## PdCoSb (space group P4/nmm)
DFT-HSE06 results
calculated E<sub>g</sub>^SOC: 0.00 eV

## ZnHgKF<sub>6</sub> (space group P-31c)
DFT-r2SCAN results
calculated E<sub>g</sub>^SOC: 0.00 eV

## Ge<sub>2</sub>SbO<sub>6</sub> (space group C2/c)
DFT-r2SCAN results
calculated E<sub>g</sub>^SOC: 0.00 eV

## Hf3Ge (space group P42/n)
DFT-r2SCAN results
calculated E<sub>g</sub>^SOC: 0.00 eV
experiment: band gap = 0 eV (metallic, no gap)

## Al<sub>2</sub>ZrB<sub>28</sub> (space group P1)
DFT-HSE06 results
calculated E<sub>g</sub>^SOC: 0.55 eV

## SnAgCu (space group Immm)
DFT-r2SCAN results
calculated E<sub>g</sub>^SOC: 0.00 eV

## Ba4Ag2Au5 (space group P2/m)
DFT-r2SCAN results
calculated E<sub>g</sub>^SOC: 0.00 eV

## SnSiP (space group Cmcm)
DFT-HSE06 results
calculated E<sub>g</sub>^SOC: 0.00 eV